Calculated properties

At the r2SCAN+rVV10 level, Bi2PbTe4 (C2/m, No. 12) shows a lattice constant a of 7.708 Å, a lattice constant b of 4.447 Å, a lattice constant c of 14.50 Å, a density of 7.707 g/cm³, a mean distance to the nearest neighbour of 3.135 Å and a mean distance from Te to its 3 nearest neighbours of 3.148 Å. Measurements on Bi2PbTe4 (trigonal, R-3m) find a density of 7.92 g/cm³.
According to TM, a neutral Ca vacancy (12-fold site) in Ca3Ga4Al2 (C2/m) (27-atom cell, from the pure elements) (remark: doubtful: it includes the strain energy of another functional's geometry) has a formation energy of 2.96 eV.
According to HSE06+D3(BJ), N substituting for Te (next to 3 Sb) in BiSb2Te3 (P-3m1) (1 in 18) (remark: doubtful: it includes the strain energy of another functional's geometry) has a substitution energy of 2.46 eV.
According to PBEsol, Ca substituting for Fe (site 1 of 2) in Fe3O4 (Amm2) (1 in 18) (remark: doubtful: it relaxed to a cell whose proportions differ from the given one's by over 8%) has a substitution energy of -4.01 eV.
At the PET-OMAD-S (machine-learned potential) level, wurtzite HgTe shows a shear modulus (Hill average) of 10.02 GPa, a Young's modulus (Hill average) of 27.62 GPa, an elastic constant C11 of 51.77 GPa, an elastic constant C12 of 35.84 GPa, an elastic constant C13 of 25.36 GPa and an elastic constant C33 of 63.82 GPa. In the lab, HgTe (F-43m) shows a shear modulus of 14.7 GPa and a Young's modulus of 39.4 GPa (290 K, Hill average from single-crystal stiffnesses).
According to PBEsol, a (11-20) film of ScCu4P2 (about 8 Å thick (on the ordered crystal's own axes), with Co for the outermost Cu) has a mean distance to the nearest neighbour of 2.315 Å, a height between the outermost atoms of 5.923 Å and a distance from a replaced site to the nearest atom of the rest of the film of 2.232 Å.
According to HISS+SOC, the (100) Al2AuCaPt surface (P4/nmm, No. 129) (t_film = 4.3 Å) (remark: doubtful) has a density of states within about 0.2 eV of the Fermi level of 0.348 states/eV per atom.
At the PBEsol level, calcium on the europium site in cubic perovskite CsEuF3 (1-in-8 replacement) shows a lattice constant a of 4.714 Å, a mean distance from the doped site to its 6 nearest neighbours of 2.278 Å and a change in volume per atom of -1.833 %.
At the TASK level, mercury on the gallium site in a sheet of GaInSTe (1-in-9 replacement) (remark: doubtful) shows a work function of 5.76 eV.
According to r2SCAN+SOC, a neutral rhodium vacancy in BaCaGe2Rh2 (P4mm, No. 99) (24-atom cell, chemical potentials of the pure elements) (remark: doubtful: it includes the strain energy of another functional's geometry) has a formation energy of 2.17 eV.
According to optB88-vdW, a sheet of PtSe2 (R-3m, No. 166) (layer count 1) has an ionization energy of 5.82 eV.
At the r2SCAN+SOC level, the (110) CHf2 surface (Fd-3m, No. 227) (t_film = 8.1 Å) shows a density of states within about 0.2 eV of the Fermi level of 0.883 states/eV per atom.
According to PBEsol, ErMn2Si2 (I4/mmm, No. 139) has a density of states within about 0.4 eV of the Fermi level of 1.667 states/eV per atom, a spin polarisation near the Fermi level of -66.28 % and a largest spin moment on one atom of 2.569 μB. When ErMn2Si2 (I4/mmm) is measured, the ordered moment is 8.9 μB (for Er).
According to HSE06, CPb2Si7 (Cm, No. 8) has a density of states within about 0.4 eV of the Fermi level of 0.122 states/eV per atom.
At the MACE-MPA-0 (machine-learned potential) level, the (0001) hcp Er surface (t_film = 8.6 Å) shows a surface energy of 0.06 J/m2.
At the LDA level, silicon on the germanium site in Ge3Y5 (P6_3/mcm, No. 193) (1-in-12 replacement) shows a density of states within about 0.4 eV of the Fermi level of 0.656 states/eV per atom.